Computed values

1. BaSnTi2O6 in Amm2: GW (G0W0@PBE) computed smallest direct gap 3.612 eV
2. MnO (manganese monoxide) in R-3m: PBEsol+U computed Eg 1.78 eV [experiment: MnO (Fm-3m): band gap = 3.6 eV (298 K)]
3. CdHgZnS3 in P3m1: DFT (PBEsol) reciprocal of the direction-averaged inverse hole effective mass 0.196 m_0, VRH shear modulus G 20.02 GPa, Young's modulus (Voigt–Reuss–Hill average) 54.45 GPa, elastic stiffness coefficient c11 92.67 GPa, elastic stiffness coefficient c12 47.54 GPa
4. LiSbSe2 in Cm, +3% biaxial strain in the (001) plane: DFT-LDA cell length a 5.785 Å, lattice parameter b 5.782 Å, c 5.567 Å, ρ 5.114 g/cc, average nearest-neighbour interatomic distance 2.626 Å, shortest Sb nearest-neighbour distance 2.544 Å
5. LiBiBr4 in R-3m: vdW-DF-C09 enthalpy of formation -1.11 eV per atom
6. NiAs-type chromium monotelluride in P63/mmc, spins ferromagnetic: hybrid DFT (HSE06) net spin moment 2.00 μ_B/atom [experiment: CrTe (B8_1 (NiAs type), P63/mmc): saturation moment per atom = 1.23 μB (given as 2S)]
7. Zn2SbI in P3m1, on the lattice of Zn2AsI: PBE+D3(BJ) average nearest-neighbour interatomic distance 2.541 Å, avg. NN distance at the Sb site (4 neighbors) 2.461 Å
8. L21 VNi2Sn: WC net spin moment 0.16 μ_B/atom
9. RuMn2Pd in P4/mmm: PET-OMat-S (machine-learned potential) (remark: doubtful: it relaxed to a cell whose proportions differ from the given one's by over 8%) bulk modulus 155 GPa
10. hexagonal InGaO3 in P63/mmc, -3% biaxial strain in the (11-20) plane: GLLB-SC computed Eg 4.00 eV [experiment: unstrained InGaO3 (β-Ga2O3 type, C2/m): band gap = 3.3 eV (approximate)]
11. GaAl7P8 in Pm: LAK reciprocal of the direction-averaged inverse hole effective mass 0.464 m_0
12. CO2 (carbon dioxide) in C2/c: hybrid DFT (HSE06) computed Eg 9.15 eV
13. Ba3HfTi2O9 in Pmm2, -0.8% biaxial strain in the (001) plane: WC (remark: doubtful) reciprocal of the direction-averaged inverse hole effective mass 1.242 m_0
14. Mo4SSe7 in Cm, at 2 GPa: GFN1-xTB (tight binding) conduction-band effective mass 0.94 m_0
15. Ni3Cu3Sn2 in Pm: DFT (PBEsol) cell length a 4.600 Å, lattice parameter b 4.247 Å, c 5.329 Å, ρ 9.637 g/cc, average nearest-neighbour interatomic distance 2.559 Å, angle β between the conventional lattice vectors a and c 90.06 degrees
16. Y2C2IBr, nanosheet: DFT (PBEsol) DOS within ~0.2 eV of EF 0.304 states/eV per atom
17. Ni5S8 in C2/m, +2% biaxial strain in the (001) plane: DFT (PBE) longest center-to-vertex distance in the Ni coordination polyhedron 2.702 Å, lattice strain Δd/d0 of the (001) planes -1.267 %
18. hcp zinc, +2% uniaxial strain along [0001]: DFT (r2SCAN) cell volume per atom 14.6 Å³ per atom [experiment: unstrained Zn (P63/mmc): volume = 15.21 Å³/atom (diffraction)]
19. SnO (stannous oxide), nanosheet, +1% biaxial strain in its plane: DFT (PBE) EA 2.40 eV
20. monoclinic InSe in C2/m: PBE+D3(BJ) (remark: without LO-TO splitting) top zone-centre optical mode 213 cm⁻¹ [experiment: InSe (gamma (layered), R3m): highest zone-centre phonon = 227 cm⁻¹ (Raman)]
21. Sr2RuSnO6 in I4/m, -1.6% uniaxial strain along [001]: SevenNet-0 (machine-learned potential) cell volume per atom 13.2 Å³ per atom
22. LuBiSc2O6 in P4/mmm, on the lattice of LuBiAl2O6: DFT (PBE) conduction-band effective mass 0.70 m_0
23. AuAg2Sn in Amm2, on the lattice of AuCu2Sn: DFT (PBE) DOS within ~0.2 eV of EF 0.243 states/eV per atom
24. TaW2MoSe8 in P3m1: GFN1-xTB (tight binding) DOS within ~0.4 eV of EF 0.292 states/eV per atom
25. NbW2ReS8 in Pmm2, -1.6% biaxial strain in the (010) plane: r2SCAN+D3(BJ) cell length a 3.184 Å, lattice parameter b 12.02 Å, c 5.465 Å, ρ 7.169 g/cc, average nearest-neighbour interatomic distance 2.393 Å, shortest W nearest-neighbour distance 2.393 Å
26. ferroelectric lithium tantalate, +2.4% biaxial strain in the (11-20) plane, other dimensions held: DFT (PBEsol) average nearest-neighbour interatomic distance 1.956 Å, shortest Li nearest-neighbour distance 2.094 Å, longest center-to-vertex distance in the Li coordination polyhedron 2.314 Å
27. Pb3SSe2 in I4/mmm: r2SCAN+rVV10 (remark: doubtful: it includes the strain energy of another functional's geometry) enthalpy of formation -0.70 eV per atom
28. SnS2 (tin(IV) sulfide), nanosheet, +2% uniaxial strain along a shortest lattice vector: MACE-MPA-0 (machine-learned potential) min. optical phonon freq. at Γ (imag. as negative) 191.9 cm⁻¹
29. ScGaBiAlO6 in R3: SevenNet-l3i5 (machine-learned potential) min. optical phonon freq. at Γ (imag. as negative) 132.4 cm⁻¹
30. Pt in Fm-3m: SCAN cell volume per atom 14.8 Å³ per atom [experiment: volume = 15.09 Å³/atom (diffraction)]
31. W2Se3Te, sheet, +3.2% biaxial strain in its plane: RPBE (remark: doubtful) EA 3.68 eV
32. hcp elemental silver, -1.2% biaxial strain in the (0001) plane: EAM (force field) cell volume per atom 16.9 Å³ per atom [experiment: unstrained Ag (P63/mmc): volume = 17.81 Å³/atom (diffraction)]